Simulation summary

compound & symmetry & theory & mean atomic volume [Å3/atom] & experiment \\
\hline
OsCa$_{3}$LiO$_{6}$ & R$\bar{3}$c & revPBE+D3 & 12 & volume = 12.17 Å³/atom (290 K, diffraction) \\